When orthorhombic RhO₂H in Pmn2₁ is calculated with r²SCAN, the phonon frequency with the largest IR intensity is 1753 1/cm, the integrated intensity of the strongest infrared band is 3471 km/mol per formula unit, the total IR intensity per unit volume is 202.14 km/mol per Å³ and the ω_max(Γ) without LO-TO splitting is 1753 1/cm.
We ran r2SCAN+U on CeMn3Cr4O12 in Im-3 and found that its cell volume per atom is 10.2 Å³/atom.
When monoclinic YNaCl₄ in P2/m is calculated with r2SCAN+rVV10, the cell volume per atom is 26.7 Å³/atom.
We ran GW (G0W0 from r2SCAN) on tetragonal InLiGeSe₄ in I-4 (start: r²SCAN) and found that its calculated electronic band gap is 3.32 eV.
When tetragonal Be₄YNaN₄ in I4/mcm is calculated with r2SCAN+rVV10, the cell volume per atom is 10.5 Å³/atom.
When Al3RhO6 in R32 is calculated with r2SCAN+rVV10, the cell volume per atom is 9.0 Å³/atom.
We ran r²SCAN on orthorhombic SnMgK₂ in Cmcm and found that its net magnetization is 0.00 Bohr magnetons per atom.
When w-BN in P63mc is calculated with vdW-DF-cx, the cell volume per atom is 6.0 Å³/atom. Measurements on BN (F-43m) find a volume of 5.91 Å³/atom (diffraction).
We ran PBE on monoclinic InNa₃F₆ in P2₁/c and found that its formation energy from the elements is -2.68 eV atom⁻¹.
We ran r2SCAN+U on monoclinic CrAgO₃ in C2/c and found that its calculated electronic band gap is 0.46 eV.
When orthorhombic MgBF₆H in Cmme (orbitals: B F H Mg) is calculated with r2SCAN+rVV10, the Mg s contribution to the monolayer valence band maximum is 0.0 %, the B s contribution to the monolayer conduction band minimum is 2 %, the B p-projected share of the lowest unoccupied states of the isolated monolayer is 1 %, the F s contribution to the monolayer conduction band minimum is 18 %, the F p-projected share of the lowest unoccupied states of the isolated monolayer is 3 % and the H s contribution to the monolayer conduction band minimum is 17 %.
We ran r²SCAN on orthorhombic CuFrF₃ in C222₁ and found that its formation energy from the elements is -2.31 eV atom⁻¹.